Computed values

Within PET-OMat-S (machine-learned potential), tetragonal HfNbZn₆ (P4/mmm, tetragonal) (remark: without LO-TO splitting) is found to have a highest zone-center phonon frequency of 217 cm⁻¹.

monoclinic Ti₃Nb₂AlRu₆ (C2/m, monoclinic) was studied in DFT-PBEsol, where its formation energy equals -0.61 eV per atom.

Within BLYP, cubic MoIr₃ (Pm3̄m, cubic) is found to have a density of states within about 0.2 eV of the Fermi level of 0.909 states/eV per atom and a mean Fermi velocity of 4.291 10⁵ m/s.

Within hybrid DFT (HSE06), orthorhombic TiMo₃ (Immm, orthorhombic) is found to have a density of states within about 0.4 eV of the Fermi level of 0.663 states/eV per atom and a highest zone-centre vibration of the computed cell of 310.5 cm⁻¹.

Within DFT (r2SCAN), Al3GaTiO8 (Cm) is found to have a formation energy of -3.06 eV per atom.

tetragonal NaCsSeO₄ (I4̄, tetragonal) was studied in DFT-PBEsol (remark: without LO-TO splitting), where its highest zone-center phonon frequency equals 846 cm⁻¹.

Within HSE12, tetragonal ScCu₂Ga (P4/mmm, tetragonal) is found to have a volume of 15.5 Å³ per atom. Measurements on ScCu2Ga (Fm-3m) find a volume of 14.59 Å³/atom (diffraction).

Within SCAN+rVV10, tetragonal ZrZnAg (P4/nmm, tetragonal) is found to have a formation energy of -0.13 eV per atom.